HSE06@PBE predicts that the neutral point defect V_S (site 3 of 3) in ordered ZnS0.6Se0.4 [Cm] (30-atom cell) has a computed widest DOS gap near the Fermi level EF of 2.166 eV and a computed energy gap between occupied and unoccupied states of 2.166 eV.
GGA-PBE gives rhombohedral elemental bismuth [R-3m] a unit cell dimension a of 4.581 Å, a lattice constant c of 12.11 Å, a mass density of 9.458 g/cm3, a nearest-neighbor distance averaged over all atoms of 3.106 Å and a smallest interatomic separation of 3.106 Å. In the lab, Bi (R-3m) shows a = 4.533, c = 11.796 Å (4.2 K, X-ray diffraction) and a density of 9.8 g/cm³ (rhombohedral, 298 K).
GGA-PBEsol predicts that the (110) surface of YAl2N3 [Cmc21] (5.0 Å film) has a computed Eg (direct) of 1.763 eV.
SevenNet-0 (machine-learned potential) gives In6Te7Se [Pm] (middle pair) (remark: doubtful: it includes the strain energy of another functional's geometry) a pair binding energy (negative = bound) of 0.031 eV.
r²SCAN predicts that the (0 0 1) MgHf2O5 surface [Cmcm] (10.4 Å film) has a computed Eg (direct) of 4.378 eV.
B3LYP predicts that B3Al3P5As [Pmm2] has a computed widest DOS gap near the Fermi level EF of 2.161 eV and a computed energy gap between occupied and unoccupied states of 2.161 eV.
HSE06@PBE gives a (100) slab of ordered GaP0.5As0.5 (about 8 Å thick ({11-20} on the underlying hexagonal axes), with Sb for the outermost As) a computed Eg (direct) of 2.303 eV.
PET-OMat-S (machine-learned potential) gives TaMn2 [P6_3/mmc] an atomic volume of 13.1 Å3/atom. In experiments on it, the volume is 13.26 Å³/atom (diffraction).
r²SCAN predicts that Ga2NP [P3m1] has an average DOS within approximately ±0.4 eV of the Fermi level of 0.062 states/eV per atom.
GGA-PBEsol predicts that a neutral Ag vacancy (8-fold site) in beta-Ag2Te [P21/c] (24-atom cell, Ag-rich) has a defect formation enthalpy ΔHf of 0.14 eV.
GGA-PBEsol predicts that the (1 1 0) AgCuIn6 surface [C2/m] (7.8 Å film) has a nearest-neighbor distance averaged over all atoms of 2.706 Å, a separation of the film's two opposite outermost atomic planes of 6.381 Å and a smallest interatomic separation of 2.655 Å.
rSCAN gives PtCuAl3 [P-3m1] an average DOS within approximately ±0.4 eV of the Fermi level of 0.171 states/eV per atom.
GGA-PBE gives the (10-10) WVN2 surface [P-3m1] (7.3 Å film) an E_vac − EF of 4.51 eV.
GFN1-xTB (tight binding) predicts that a neutral Si vacancy (site 4 of 4) in GeSi4C [Imm2] (30-atom cell) has an average DOS within approximately ±0.4 eV of the Fermi level of 0.224 states/eV per atom.
GGA-PBE gives the neutral point defect V_Li (next to 4 Bi and 4 Li) in cubic trilithium bismuthide [Fm-3m] (32-atom cell) (remark: doubtful: the moment doesn't fit the electron count, so bands are partly filled on this k-mesh) a total magnetic moment per cell of 0.776 Bohr magnetons and a largest atomic spin magnetic moment of 0.040 Bohr magnetons.
rev-vdW-DF2 gives a freestanding sheet of ordered MoS1.25Se0.25Te0.5 [Cm] (1 layer) a computed Eg (direct) of 1.436 eV.
r²SCAN gives TaW2N3 [Pm] a computed band gap of 0.00 eV.
GGA-PBEsol gives InAlO3 [Cm] a conduction-band effective mass of 0.26 m_0.
r2SCAN+D3(BJ)-ATM predicts that the neutral point defect V_O (next to 2 Nb) in Sr2TiNbO6 [P4/mmm] (30-atom cell, from the pure elements) (remark: doubtful: it includes the strain energy of another functional's geometry) has a defect formation enthalpy ΔHf of 6.51 eV.
GGA-PBEsol gives HfRe2 [P63/mmc] an atomic volume of 16.9 Å3/atom.
GGA-PBE predicts that the point defect Ti_Sb (site 2 of 3) in a sheet of ScSb3Se2Te4 (1 in 6) (remark: doubtful) has a valence band maximum below the vacuum level of 4.17 eV.
GGA-PBEsol gives the (10-10) ε-tantalum(III) nitride surface [P-62m] (15.0 Å film) an average DOS within approximately ±0.2 eV of the Fermi level of 0.361 states/eV per atom.
GGA-PBE gives Be3CuO4 [Amm2] a unit cell dimension a of 2.753 Å, a cell parameter along the b axis of 6.713 Å and a lattice constant c of 7.325 Å.
PET-MAD-S 1.6 (machine-learned potential) gives ordered Si0.5Ge0.5 [Pm] an atomic volume of 21.4 Å3/atom.